DFT results

HSE06+D3 run on tetragonal TlS (I4/mcm) finished: cell length a = 7.673 angstrom, lattice constant c = 6.779 angstrom; vs observed: a = 7.79, c = 6.79 Å (powder X-ray diffraction at room temperature)
rVV10 run on Heusler Pd2TiSn (Fm-3m) finished: cell length a = 6.511 angstrom; vs observed: a = 6.335 Å (cubic MnCu2Al-type full Heusler, 300 K, powder XRD)
DFT-PBE run on GeK₄P₄S₁₂ (C2/c, #15) finished: cell length a = 12.738 angstrom, b lattice parameter = 8.148 angstrom, lattice constant c = 23.767 angstrom, β = 101.34 deg
MS2 run on TlGaTe₂ (thallium gallium telluride) (I4/mcm, #140) finished: cell length a = 8.406 angstrom, lattice constant c = 6.808 angstrom; vs observed: a = 8.429, c = 6.865 Å (diffraction)